Computed values

As measured, undoped ZrO2 (P21/c) has a band gap of 5.5 eV. HSE06@PBE predicts that N incorporated on the O sublattice (N_O) (3-fold site) in polar orthorhombic ZrO₂ (12.5% N) (remark: doubtful) has a calculated largest gap near EF of 2.251 eV.
DFT (PBEsol) predicts that the (112̄0) surface of HgZnS₂ (space group P3m1) (5.9 Å film) has an electron affinity (EA) of 4.2 eV.
DFT (r2SCAN) predicts that the (112̄0) surface of delafossite CuRhO₂ (space group R3̄m) (4.6 Å film) has an average distance from each atom to its closest neighbor of 1.858 Å, a slab thickness between the outermost nuclei of 2.922 Å and a shortest interatomic distance of 1.806 Å.
WC gives Hg incorporated on the Al sublattice (Hg_Al) (next to 6 Al and 6 Nb) in Ti₃Nb₃Al₂C₄ (space group P3m1) (25% Hg) a N(E) within ~0.4 eV of EF of 0.363 states/eV per atom.
DFT (PBE) gives the (112̄0) surface of Au₂InSnSb₂ (space group R3m) (4.8 Å film) an average distance from each atom to its closest neighbor of 2.788 Å, a slab thickness between the outermost nuclei of 3.209 Å and a shortest interatomic distance of 2.760 Å.
DFT (r2SCAN) predicts that La incorporated on the Th sublattice (La_Th) in ThGeO₄ (space group I4₁/amd) (1 in 6) has a substitution energy E_sub of 4.0 eV.
DFT (PBE) gives GeSnO₄ (space group P2₁/c) a lattice parameter a of 5.538 Å, a lattice parameter b of 4.692 Å, a unit-cell edge length c of 5.553 Å, a calculated density of 6.362 g/cm3, an average distance from each atom to its closest neighbor of 1.935 Å and a ∠(a, c) of the conventional cell of 112.5 °.
MACE-MPA-0 (machine-learned potential) predicts that Ta incorporated on the Ir sublattice (Ta_Ir) (site 1 of 2) in RuIr₃O₈ (space group Cmmm) (1 in 6) has a substitution energy E_sub of -5.8 eV.
In the lab, InSe (R3m) shows a = 4.005, c = 24.96 Å (rhombohedral, X-ray diffraction). PBE+D3(BJ) predicts that rhombohedral InSe has a lattice parameter a of 4.021 Å and a unit-cell edge length c of 24.97 Å.
DFT (r2SCAN) predicts that a sheet of Sn2PtSSe5 (remark: doubtful) has an ionization potential of 6.0 eV.
As measured, TaN (phase not stated) has a work function of 4.3 eV (film, approximate, gate metal). DFT (PBE) gives the (112̄0) surface of WC-type TaN (7.4 Å film) a work function Φ of 4.4 eV.
DFT (PBE) predicts that Hf₅N₅O₂ (space group C2/m) has a N(E) within ~0.4 eV of EF of 0.112 states/eV per atom.